Calculated properties

| Crystal | Space group | Case | observed | Functional | Remark | Atomic volume [Å^3/atom] |
|---|---|---|---|---|---|---|
| NaAgO2 | C2/m, no. 12 | - | - | DFT (r2SCAN) | - | 12.9 |
| LaAg2GeSi | I4mm, no. 107 | - | - | DFT (r2SCAN) | - | 20.3 |
| Cs2RuBr6 | Fm-3m | - | - | DFT (PBEsol) | - | 32.4 |
| NaLuPoTe | R-3m | 2 + 2 superlattice | - | DFT (PBEsol) | - | 30.9 |
| SrRuTeO6 | P312, no. 149 | - | - | BEEF-vdW | - | 14.8 |
| PdSeO4 | C2/c | - | - | DFT (PBEsol) | - | 15.8 |
| V5Pd | Cmmm, no. 65 | -2.25% uniaxial strain along [001] | - | hybrid DFT (HSE06) | - | 13.1 |
| La2Ni3Ge | P-6m2, no. 187 | - | - | r2SCAN-L | - | 20.2 |
| Ni3Pb | P6_3/mmc, no. 194 | - | - | DFT-LDA | - | 12.8 |
| K3Ag3As2 | R-3m, no. 166 | - | volume = 27.64 Å³/atom (diffraction) | r2SCAN-L | - | 27.8 |
| Ti2TaW3 | Cmmm, no. 65 | - | - | TM | - | 16.1 |
| Nb2S5 | C2/m | - | - | DFT (r2SCAN) | doubtful: it relaxed to a cell whose proportions differ from the given one's by over 8% | 28.8 |